Q: What does PET-OMAD-S (machine-learned potential) give for orthorhombic As₃Ga₂In₄N₃ (#25) (remark: without LO-TO splitting)?
A: The ω_max(Γ) is 475 cm-1.

Task: estimate the LDA+SOC result for zinc-blende InP (F-43m) (remark: without LO-TO splitting).
Answer: ω_max(Γ) 304 cm-1
Experimentally, it has a highest zone-centre phonon of 304 cm⁻¹ (at room temperature, by Raman scattering, on a single crystal).

Q: What does DFT (PBEsol) give for Ca4SeS2Te (Pmmm) (remark: without LO-TO splitting)?
A: The ω_max(Γ) is 265 cm-1.

Task: estimate the DFT (r2SCAN) result for tetragonal AuIn₂Zr (#123) (remark: without LO-TO splitting).
Answer: ω_max(Γ) 199 cm-1

Q: What does PBE0 give for rhombohedral Be₄Cd₂S₅Se (#160) (remark: without LO-TO splitting)?
A: The ω_max(Γ) is 654 cm-1.

Task: estimate the DFT (PBEsol) result for cubic KSbZn (#216) (remark: without LO-TO splitting).
Answer: ω_max(Γ) 178 cm-1

Q: What does DFT (r2SCAN) give for monoclinic CsO₄TaTl₂ (#8) (remark: without LO-TO splitting)?
A: The ω_max(Γ) is 857 cm-1.

Q: What does PET-OMat-S (machine-learned potential) give for trigonal C₆Si₅W (#156) (remark: without LO-TO splitting)?
A: The ω_max(Γ) is 877 cm-1.

Q: What does MACE-MPA-0 (machine-learned potential) give for CaAg5 (F-43m) (remark: without LO-TO splitting)?
A: The ω_max(Γ) is 207 cm-1.

Q: What does HSE06+D3(BJ) give for dehydroxylated pyrophyllite (Al2Si4O11) (P-1) (+1.5% biaxial strain in the (001) plane) (remark: without LO-TO splitting)?
A: The ω_max(Γ) is 1128 cm-1.

Q: What does Stillinger-Weber (force field) give for tetragonal Cd₅SSe₄ (#82) (remark: without LO-TO splitting)?
A: The ω_max(Γ) is 346 cm-1.

Q: What does DFT (PBEsol) give for cubic Ni₄ZnZr (#216) (at a pressure of 2.5 GPa) (remark: without LO-TO splitting)?
A: The ω_max(Γ) is 405 cm-1.

Q: What does DFT (PBEsol) give for SrPt2ZnMg (I-4m2) (remark: without LO-TO splitting)?
A: The ω_max(Γ) is 285 cm-1.

Q: What does DFT (LDA) give for tetragonal N₄TeZn₃ (#121) (remark: without LO-TO splitting)?
A: The ω_max(Γ) is 633 cm-1.

Task: estimate the DFT (PBEsol) result for hexagonal CuSnZr (#186) (remark: without LO-TO splitting).
Answer: ω_max(Γ) 218 cm-1

Q: What does DFT (r2SCAN) give for tetragonal Ni₂Sc₃Zn (#123) (remark: without LO-TO splitting)?
A: The ω_max(Γ) is 268 cm-1.